DFT results

Compound, Space group, experiment, Method, Result
cubic Tl2SnCl6, Fm-3m, "refractive index = 1.886 (powder, at 589 nm, grain immersion in white light)", r²SCAN and r²SCAN+rVV10, high-frequency relative permittivity 3.75; lattice contribution to the permittivity ε_latt 14.6; refraction index 1.94; birefringence Δn 0.000; sub-gap reflectivity R 0.102; electronic polarizability 27.4 Å³ per formula unit
Lu2MgS4 thiospinel, -, -, hybrid DFT (HSE06), high-frequency relative permittivity 4.82; refraction index 2.19; birefringence Δn 0.000; sub-gap reflectivity R 0.140; electronic polarizability 21.9 Å³ per formula unit
orthorhombic Zn2PdO4, Imma, -, DFT (r2SCAN), high-frequency relative permittivity 6.37; lattice contribution to the permittivity ε_latt 5.73; refraction index 2.52; birefringence Δn 0.375; sub-gap reflectivity R 0.187; electronic polarizability 11.8 Å³ per formula unit
monoclinic TiNbO4, Cm, -, hybrid DFT (HSE06), high-frequency relative permittivity 7.34; refraction index 2.71; birefringence Δn 0.647; sub-gap reflectivity R 0.212; electronic polarizability 10.9 Å³ per formula unit
orthorhombic BaY2O4, Cmcm, -, DFT (r2SCAN), high-frequency relative permittivity 3.98; lattice contribution to the permittivity ε_latt 14.6; refraction index 2.00; birefringence Δn 0.064; sub-gap reflectivity R 0.110; electronic polarizability 13.2 Å³ per formula unit
monoclinic C4H7CuNO5, P21/c, -, hybrid DFT (HSE06), high-frequency relative permittivity 2.55; refraction index 1.60; birefringence Δn 0.052; sub-gap reflectivity R 0.053; electronic polarizability 13.2 Å³ per formula unit
orthorhombic Cu2O, Cmcm, "Cu2O (cuprite, Pn-3m): refractive index = 2.85 (mean visible light, rounded); Cu2O (phase not stated): electronic permittivity = 6.46 (at 5 K or lower)", DFT (r2SCAN), high-frequency relative permittivity 7.76; lattice contribution to the permittivity ε_latt 1.03; refraction index 2.78; birefringence Δn 0.039; sub-gap reflectivity R 0.222; electronic polarizability 6.48 Å³ per formula unit
monoclinic CuPdF4, P21/c, -, hybrid DFT (HSE06), high-frequency relative permittivity 2.81; refraction index 1.68; birefringence Δn 0.196; sub-gap reflectivity R 0.064; electronic polarizability 7.04 Å³ per formula unit